First-principles data

When rhombohedral ordered Sn0.25Ge0.75O (#146) is calculated with HSE06, the atomic volume is 15.4 Å^3/atom.

When tetragonal LaAgMgIn4 (#123) is calculated with WC, the density of electronic states g(E) within roughly 0.2 eV on either side of the Fermi level is 0.442 states/eV per atom.

Measurements on Cu2ZnSnS4 (I-4) find a volume of 20.02 Å³/atom (293 K, diffraction). When kesterite-type Cu2ZnSnS4 is calculated with HISS, the atomic volume is 19.9 Å^3/atom.

We ran r2SCAN+rVV10 on trigonal TiSTe (#164) (-4.5% (0001) biaxial strain) (remark: without LO-TO splitting) and found that its highest Γ-point phonon frequency is 407 cm-1.

When cubic Ca3AlO (#221) (+1% uniaxial deformation along [110]) is calculated with HSE03, the frequency of the lowest Γ-point optical mode (negative values denote imaginary frequencies) is 150.4 cm-1.

When cubic Cu2Si (#225) is calculated with PBEsol (remark: without LO-TO splitting), the highest Γ-point phonon frequency is 338 cm-1.

As measured, unstrained Pt (Fm-3m) has a resistivity of 10.6 μΩ cm (bulk). We ran r²SCAN on Pt (+2% uniaxial deformation along [111]) and found that its resistivity ρ at 300 K is 10.5 μΩ·cm.

When tetragonal Cs2TeI4 (#139) is calculated with HISS, the average electron effective mass is 0.55 m0.

When tetragonal Zr2Si (#140) is calculated with PET-OMat-S (machine-learned potential) (remark: without LO-TO splitting), the highest Γ-point phonon frequency is 330 cm-1.

We ran HSE06 on trigonal ZrTi2Pt3Si3 (#156) (-1% (0001) biaxial strain) and found that its theoretical Eg (direct) is 2.224 eV.

We ran PBEsol on monoclinic LuSbO4 (#12) and found that its total (electronic + ionic) dielectric constant is 10.2.

When WNbGeSi3 (P4/mmm) is calculated with HSE06, the formation energy from the elements is -0.36 eV per atom.